Calculations on SrLaNb2O6 in Fm-3m with DFT (r2SCAN) yield a volume of 13.2 Å³/atom. With DFT (PBEsol), we obtain for ZnNi in Pmma a volume of 11.5 Å³/atom. Experiment gives ZnNi (Pm-3m) a volume of 12.30 Å³/atom (diffraction). With DFT (r2SCAN), we obtain for Li₂Si₅O₁₁ in C2 a volume of 13.6 Å³/atom. With r2SCAN+rVV10, we obtain for RbMn2AuAs2 in I4/mmm a volume of 24.7 Å³/atom. Calculations on In₂ZnSe₄ in Fd-3m with r2SCAN+rVV10 yield a volume of 24.6 Å³/atom. Measurements on In2ZnSe4 (I-4) find a volume of 26.60 Å³/atom (diffraction). Calculations on Al₃InBa in I4mm with DFT (r2SCAN) yield a volume of 25.1 Å³/atom. Calculations on O3-ScNaO₂ in R-3m with rev-vdW-DF2 yield a volume of 11.7 Å³/atom. In experiments on it, the volume is 11.77 Å³/atom (diffraction). With r2SCAN+D4, we obtain for BiIBrCl in Pnma a volume of 37.2 Å³/atom.